Calculated properties

Si3BP5 (Cm); r2SCAN+rVV10; crystal density: 2.36 g cm⁻³; energy relative to competing phases: 70 meV/atom; E_coh: 4.45 eV/atom
triclinic Na₃Ru₃Mo₅O₂₄ (P1); r2SCAN+U; crystal density: 4.76 g cm⁻³
NbAs2 (C2/m); r²SCAN; crystal density: 7.38 g cm⁻³; energy relative to competing phases: -79 meV/atom; E_coh: 4.65 eV/atom; electronic density of states at the Fermi level N(EF): 0.07 per eV per atom [experiment: density = 7.41 g/cm³ (monoclinic)]
orthorhombic Hf₂NbFe (Amm2); r²SCAN; maximum on-site magnetic moment: 2.34 μ_B; saturation magnetisation μ_0M_s: 0.00 T; magnitude of the spin polarization at the Fermi level: 0.00 %; FM stabilisation energy against the most favourable competing order: -19 meV per magnetic atom
triclinic Sc₃GaO₄ (P1̄); r²SCAN; V/N: 12.8 Å^3/atom
Zn3ZrS5 (Pmn21); r2SCAN+rVV10; net magnetization: 0.00 μ_B/atom
monoclinic Y₄N₂SeS₂ (C2/m); HSE; theoretical minimum direct band gap: 2.35 eV
CuMn2O3 (C2/m); r2SCAN+U; V/N: 11.6 Å^3/atom
Mg3CdTe4 (P-43m); HSE; theoretical bandgap: 2.76 eV [experiment: Mg3CdTe4 (alloy, F-43m): band gap = 2.8 eV (film)]
rhombohedral NaYS₂ (R3̄m); HSE; formation energy per atom: -2.06 eV/atom
Ba3GaAs3 (Pnma); HSEsol; formation energy per atom: -1.19 eV/atom
BaWF8 (P4/nmm); r²SCAN; V/N: 13.0 Å^3/atom
cubic Sr₅Ti₃Si₁₆N₂₈ (P4̄3m); r²SCAN; V/N: 11.1 Å^3/atom
Sr4TiV3O12 (Im-3m); r²SCAN; crystal density: 5.38 g cm⁻³; energy relative to competing phases: 0 meV/atom; E_coh: 6.14 eV/atom
monoclinic Sr₃GaO₂ (P2₁/m); r²SCAN; V/N: 21.9 Å^3/atom
orthorhombic Zn₃MoO₅ (Pca2₁); r²SCAN; V/N: 11.1 Å^3/atom
C (Pmma), no spin; r²SCAN; crystal density: 2.07 g cm⁻³; E_coh: 7.44 eV/atom; electronic density of states at the Fermi level N(EF): 0.082 per eV per atom [experiment: C (fcc): density = 3.515 g/cm³; C (phase not stated): cohesive energy = 715 kJ/mol (standard atomisation enthalpy)]
cubic YCu (Pm3̄m); r²SCAN; crystal density: 6.10 g cm⁻³; E_coh: 4.23 eV/atom; electronic density of states at the Fermi level N(EF): 0.534 per eV per atom
monoclinic Cs₃MgInSn₃ (Pm); r²SCAN; formation energy per atom: -0.34 eV/atom
HfNbCu2 (P4mm); r²SCAN; crystal density: 10.55 g cm⁻³; energy relative to competing phases: 47 meV/atom; E_coh: 5.23 eV/atom; electronic density of states at the Fermi level N(EF): 0.63 per eV per atom
W3O8 (C2/m); r2SCAN+U; V/N: 15.9 Å^3/atom
monoclinic BaAlSn₃ (C2/m); r²SCAN; energy relative to competing phases: 20 meV/atom; E_coh: 3.48 eV/atom; electronic density of states at the Fermi level N(EF): 0.13 per eV per atom
Nd3Tb3CrBiTe (P-6), (21-30) surface; GGA-PBEsol; surface energy: 0.92 J m⁻²
orthorhombic Sc₂BiTe (Pbcm), (011) face; r²SCAN; surface energy: 0.79 J m⁻²
trigonal SrGa₄Bi₂Sb₂ (P3̄m1); r2SCAN+rVV10; bulk modulus K: 46 GPa
triclinic Na₄Fe₂RuOsO₁₂ (P1̄); r2SCAN+U; V/N: 10.8 Å^3/atom
monoclinic Bi₂Sb₂TeSe₅ (Pm); r2SCAN+rVV10; net magnetization: 0.00 μ_B/atom
Sr4CuO5 (Cmcm); HSE; formation energy per atom: -2.36 eV/atom
L12 Mn3Ir (Pm-3m); LDA; magnetisation with non-collinear order allowed: 0.00 T; energy gain of the most stable spin configuration, collinear or otherwise, over ferromagnetic alignment: 361 meV per magnetic atom
orthorhombic Ta₂Te₅ (Pmm2); r2SCAN+rVV10; net magnetization: 0.00 μ_B/atom
monoclinic WO₂ (C2/c); r2SCAN+U; maximum on-site magnetic moment: 0.97 μ_B; saturation magnetisation μ_0M_s: 0.59 T
triclinic Y₂ZnGeO₆ (P1̄); r²SCAN; crystal density: 5.56 g cm⁻³; energy relative to competing phases: 18 meV/atom; E_coh: 5.91 eV/atom